Relaxed structures from a DFT study of interstitial Fe in ZrO2 (P21/c)

They can include metastable forms, forms that only their symmetry keeps from distorting, and reference structures, such as a clean host or a free molecule. Many lattices were held, and may come from another functional.

A supercell with the defect (1 Fe, 48 O and 24 Zr atoms, charge +3, net moment 3 μB), relaxed in r2SCAN:
73
Lattice="6.0116 -5.229 -5.2649 6.0116 5.229 -5.2649 9.4467 0 5.2437" pbc="T T T"
Zr 12.925 0.228 -9.017
O 11.342 1.354 -8.016
O 11.835 -1.325 -7.815
O 8.512 0.865 -7.054
O 13.647 0.89 -7.048
Zr 10.241 -0.193 -6.816
Zr 15.331 -0.232 -6.749
Zr 7.348 -2.829 -6.375
Zr 7.327 2.398 -6.354
O 14.197 -1.795 -6.088
O 9.086 -1.747 -6.104
O 9.079 3.467 -6.081
O 10.932 1.284 -5.391
O 16.06 1.26 -5.353
O 11.421 -1.26 -5.198
O 16.549 -1.283 -5.16
O 6.258 3.972 -5.167
O 6.263 -1.265 -5.141
O 13.284 1.795 -4.463
O 8.068 -3.451 -4.438
O 8.06 1.758 -4.373
Zr 9.795 -2.381 -4.203
Zr 15.046 -2.385 -4.16
Zr 15.075 2.735 -4.161
Zr 9.784 2.824 -4.175
Zr 12.15 0.232 -3.802
Zr 6.888 0.177 -3.749
Zr 17.24 0.193 -3.735
O 13.834 -0.89 -3.503
O 18.969 -0.865 -3.497
O 8.666 4.403 -3.454
O 8.686 -0.824 -3.445
O 10.54 1.347 -2.787
O 10.382 -3.838 -2.678
O 15.646 1.325 -2.736
O 5.385 1.359 -2.72
O 11.087 -1.391 -2.608
O 16.139 -1.354 -2.535
O 5.83 -1.335 -2.51
O 10.93 3.882 -2.499
O 12.783 -4.405 -1.842
O 12.803 0.826 -1.833
O 2.5 0.858 -1.814
Zr 9.687 -0.218 -1.689
O 7.662 0.786 -1.645
Zr 4.224 -0.211 -1.525
Zr 14.557 -0.228 -1.534
Zr 6.423 -2.844 -1.127
Zr 11.675 -2.848 -1.083
Zr 11.686 2.405 -1.111
Zr 6.394 2.494 -1.125
O 13.41 3.472 -0.913
O 13.402 -1.778 -0.848
O 8.199 -1.608 -0.81
O 15.207 -3.964 -0.145
O 10.059 1.238 -0.14
O 4.874 1.293 -0.07
O 15.211 1.258 -0.119
O 10.583 -1.293 0.049
Fe 7.729 0 -0.011
O 5.399 -1.238 0.119
O 12.383 -3.482 0.817
O 7.259 1.608 0.789
O 12.391 1.762 0.795
Zr 14.121 -2.4 1.088
Zr 14.142 2.831 1.068
Zr 11.234 0.211 1.504
O 7.796 -0.786 1.623
Zr 5.77 0.219 1.668
O 12.958 -0.858 1.793
O 9.628 1.335 2.489
O 10.073 -1.359 2.698
Zr 8.57 -0.177 3.727

A supercell with the defect (1 Fe, 96 O and 48 Zr atoms, charge +3, net moment 3 μB), relaxed in r2SCAN:
145
Lattice="-4.2939 10.4579 -5.2507 -4.2939 -10.4579 -5.2507 -6.8705 0 10.5227" pbc="T T T"
Zr -7.674 0.232 -8.975
O -8.767 -1.337 -7.766
O -6.955 -4.384 -7.055
O -6.911 0.926 -7.051
Zr -10.361 -0.231 -6.769
Zr -8.173 2.362 -6.356
Zr -8.102 -2.828 -6.349
O -6.372 -1.751 -6.076
O -6.41 3.617 -6.042
O -4.543 -9.197 -5.355
O -9.685 1.273 -5.354
O -4.542 1.278 -5.357
O -4.552 6.466 -5.379
O -4.542 -3.971 -5.344
Fe -6.871 5.229 -5.247
O -9.199 -1.26 -5.138
O -7.331 6.842 -4.452
O -7.367 -3.472 -4.421
O -7.343 1.785 -4.43
Zr -5.635 -2.398 -4.151
Zr -5.64 -7.629 -4.144
Zr -10.76 -2.376 -4.133
Zr -5.548 2.727 -4.145
Zr -5.569 8.097 -4.137
Zr -3.401 -5.057 -3.739
Zr -8.542 -5.012 -3.715
Zr -8.54 0.225 -3.719
Zr -3.362 0.2 -3.721
Zr -3.371 5.438 -3.732
O -6.812 4.45 -3.611
Zr -8.831 5.464 -3.569
O -6.801 -0.845 -3.455
O -6.787 -6.074 -3.439
O -11.951 -0.855 -3.439
O -4.975 -9.12 -2.727
O -10.111 -3.872 -2.725
O -4.899 -3.876 -2.7
O -4.949 1.332 -2.728
O -10.114 1.366 -2.726
O -4.978 6.58 -2.748
O -4.47 -6.58 -2.495
O -9.624 -1.329 -2.506
O -4.499 -1.331 -2.514
O -9.674 3.903 -2.478
O -4.548 3.876 -2.542
O -7.79 -4.356 -1.784
O -2.647 0.846 -1.787
O -12.955 0.855 -1.782
O -7.797 0.875 -1.802
O -7.838 6.096 -1.817
O -2.636 -4.449 -1.632
Zr -6.077 -5.437 -1.511
Zr -11.207 -0.21 -1.517
Zr -6.085 -0.199 -1.522
Zr -6.047 5.058 -1.504
Zr -8.99 -2.826 -1.091
Zr -3.899 -2.727 -1.098
Zr -8.969 2.404 -1.084
Zr -3.813 2.398 -1.091
Zr -8.987 7.67 -1.062
O -7.221 3.494 -0.889
O -7.214 -6.993 -0.817
O -12.375 -1.759 -0.816
O -2.105 -1.785 -0.813
O -7.242 -1.741 -0.818
O -2.081 3.472 -0.822
O -7.234 8.71 -0.81
O -10.562 -3.962 -0.098
O -5.425 -3.934 -0.053
O -10.547 1.271 -0.099
O -5.394 1.267 -0.107
O -10.541 6.498 -0.081
O -5.399 6.497 -0.114
O -10.05 -6.495 0.127
O -4.896 -6.466 0.136
O -10.07 -1.263 0.126
O -4.906 -1.277 0.114
O -10.071 3.961 0.11
O -4.905 3.971 0.102
O -8.237 -8.698 0.845
O -13.398 -3.464 0.847
O -13.378 1.748 0.839
O -8.225 1.773 0.829
O -3.076 1.751 0.833
O -8.205 7.003 0.832
O -8.26 -3.453 0.855
Zr -6.529 -7.637 1.116
Zr -11.635 -2.398 1.127
Zr -6.547 -2.358 1.111
Zr -11.625 2.788 1.091
Zr -6.467 2.825 1.095
Zr -9.419 -5.01 1.541
Zr -9.409 0.219 1.531
Zr -4.254 0.223 1.542
Zr -9.323 5.443 1.477
O -7.646 -6.05 1.813
O -12.822 -0.862 1.829
O -2.537 -0.926 1.809
O -7.664 -0.827 1.809
O -12.774 4.362 1.846
O -7.604 4.393 1.769
O -10.998 -3.882 2.537
O -10.977 1.334 2.536
O -5.825 1.353 2.522
O -10.938 6.555 2.507
O -5.94 -3.822 2.588
O -5.341 -1.333 2.744
O -10.378 3.822 2.691
O -5.32 3.883 2.743
O -10.501 -6.585 2.755
O -10.493 -1.352 2.758
O -10.498 9.093 2.755
O -8.714 -4.392 3.511
O -8.654 0.828 3.471
O -3.496 0.863 3.451
O -8.672 6.051 3.467
Zr -11.78 4.995 3.599
Zr -12.07 -5.446 3.744
Zr -12.064 -0.222 3.738
Zr -6.909 -0.218 3.748
Zr -6.899 5.011 3.739
Zr -6.995 -5.443 3.803
Zr -9.852 -8.081 4.162
Zr -9.851 -2.825 4.185
Zr -9.771 2.359 4.169
Zr -4.683 2.398 4.153
Zr -9.789 7.637 4.164
O -8.113 -7.003 4.448
O -8.058 3.453 4.425
O -8.093 -1.773 4.451
O -6.248 1.263 5.154
O -10.893 3.935 5.333
O -10.919 -6.497 5.394
O -10.924 -1.266 5.387
O -5.771 -1.27 5.379
O -10.927 9.185 5.383
O -9.076 1.741 6.098
O -9.097 -3.493 6.169
Zr -7.349 -2.404 6.363
Zr -7.328 2.826 6.371
Zr -5.112 0.21 6.797
O -8.521 -0.874 7.082
O -8.528 4.356 7.064
O -6.694 1.329 7.786
Zr -7.778 -0.224 8.999

A supercell with the defect (1 Fe, 48 O and 24 Zr atoms, charge +3, net moment 3 μB), relaxed in HSE06:
73
Lattice="6.0068 -5.2037 -5.2576 6.0068 5.2037 -5.2576 9.4308 0 5.2269" pbc="T T T"
Zr 12.915 0.226 -9.004
O 11.341 1.346 -8.01
O 11.815 -1.318 -7.803
O 8.518 0.884 -7.064
O 13.643 0.9 -7.062
Zr 10.229 -0.191 -6.812
Zr 15.31 -0.231 -6.745
Zr 7.344 -2.815 -6.362
Zr 7.325 2.387 -6.339
O 14.168 -1.766 -6.06
O 9.062 -1.716 -6.077
O 9.06 3.473 -6.052
O 10.93 1.283 -5.391
O 16.049 1.254 -5.349
O 11.4 -1.253 -5.195
O 16.52 -1.282 -5.153
O 6.243 3.95 -5.157
O 6.249 -1.26 -5.128
O 8.074 -3.456 -4.453
O 13.281 1.767 -4.484
O 8.067 1.73 -4.385
Zr 9.782 -2.37 -4.208
Zr 15.021 -2.37 -4.158
Zr 15.056 2.72 -4.164
Zr 9.775 2.812 -4.177
Zr 12.139 0.232 -3.799
Zr 6.883 0.177 -3.74
Zr 17.22 0.192 -3.732
O 13.806 -0.898 -3.482
O 18.931 -0.882 -3.48
O 8.668 -0.837 -3.429
O 8.642 4.358 -3.43
O 10.533 1.337 -2.79
O 10.374 -3.821 -2.678
O 15.635 1.319 -2.741
O 5.387 1.353 -2.72
O 11.068 -1.381 -2.609
O 5.817 -1.326 -2.505
O 16.109 -1.344 -2.534
O 10.91 3.867 -2.497
O 12.775 -4.366 -1.858
O 12.8 0.847 -1.856
O 2.512 0.877 -1.832
Zr 9.673 -0.22 -1.703
O 7.662 0.792 -1.649
Zr 4.219 -0.208 -1.528
Zr 14.535 -0.225 -1.541
Zr 6.421 -2.832 -1.129
Zr 11.66 -2.833 -1.079
Zr 11.668 2.392 -1.11
Zr 6.387 2.484 -1.122
O 13.376 3.474 -0.901
O 13.369 -1.747 -0.833
O 8.194 -1.596 -0.808
O 15.194 -3.943 -0.159
O 10.04 1.225 -0.147
O 4.874 1.291 -0.074
O 15.2 1.255 -0.129
O 10.562 -1.29 0.045
Fe 7.718 0.001 -0.014
O 5.396 -1.224 0.118
O 12.38 -3.487 0.79
O 7.242 1.597 0.779
O 12.382 1.731 0.766
Zr 14.099 -2.388 1.076
Zr 14.118 2.818 1.053
Zr 11.217 0.209 1.499
O 7.774 -0.79 1.62
Zr 5.763 0.222 1.674
O 12.924 -0.876 1.803
O 9.619 1.327 2.476
O 10.049 -1.351 2.691
Zr 8.553 -0.176 3.711

A supercell with the defect (1 Fe, 48 O and 24 Zr atoms, charge +3, net moment 3 μB), relaxed in PBEsol:
73
Lattice="5.9911 -5.2155 -5.237 5.9911 5.2155 -5.237 9.3928 0 5.191" pbc="T T T"
Zr 12.871 0.236 -8.969
O 11.292 1.352 -7.969
O 11.796 -1.323 -7.783
O 8.474 0.847 -7.002
O 13.59 0.881 -7.008
Zr 10.207 -0.199 -6.783
Zr 15.274 -0.237 -6.728
Zr 7.319 -2.827 -6.338
Zr 7.298 2.386 -6.319
O 9.059 -1.759 -6.09
O 14.143 -1.803 -6.078
O 9.054 3.444 -6.067
O 10.882 1.279 -5.361
O 15.986 1.255 -5.337
O 11.378 -1.254 -5.182
O 16.483 -1.277 -5.157
O 6.246 -1.261 -5.124
O 6.243 3.963 -5.144
O 8.03 -3.428 -4.405
O 13.221 1.804 -4.44
O 8.022 1.767 -4.346
Zr 9.76 -2.369 -4.186
Zr 14.985 -2.376 -4.156
Zr 15.013 2.736 -4.158
Zr 9.747 2.822 -4.16
Zr 12.09 0.238 -3.79
Zr 6.854 0.184 -3.736
Zr 17.157 0.2 -3.735
O 13.774 -0.88 -3.511
O 18.891 -0.846 -3.516
O 8.635 4.406 -3.455
O 8.65 -0.811 -3.446
O 10.489 1.349 -2.776
O 10.334 -3.824 -2.671
O 15.569 1.324 -2.736
O 5.356 1.355 -2.703
O 11.04 -1.39 -2.61
O 16.072 -1.351 -2.55
O 5.812 -1.332 -2.51
O 10.885 3.868 -2.505
O 12.724 -4.404 -1.836
O 2.483 0.84 -1.789
O 12.738 0.811 -1.826
Zr 9.637 -0.219 -1.688
O 7.626 0.785 -1.651
Zr 4.212 -0.214 -1.523
Zr 14.494 -0.235 -1.549
Zr 6.388 -2.838 -1.125
Zr 11.613 -2.845 -1.095
Zr 11.626 2.394 -1.121
Zr 6.36 2.48 -1.124
O 13.343 -1.786 -0.876
O 13.351 3.45 -0.935
O 8.158 -1.605 -0.822
O 15.127 -3.953 -0.157
O 10.003 1.236 -0.146
O 4.847 1.289 -0.074
O 15.13 1.253 -0.137
O 10.535 -1.288 0.03
Fe 7.691 0.001 -0.022
O 5.379 -1.235 0.102
O 12.314 -3.455 0.808
O 7.224 1.606 0.778
O 12.32 1.773 0.786
Zr 14.075 2.831 1.037
Zr 14.055 -2.387 1.057
Zr 11.17 0.215 1.479
O 7.756 -0.783 1.606
Zr 5.745 0.22 1.644
O 12.899 -0.839 1.745
O 9.57 1.333 2.466
O 10.027 -1.354 2.659
Zr 8.528 -0.183 3.692
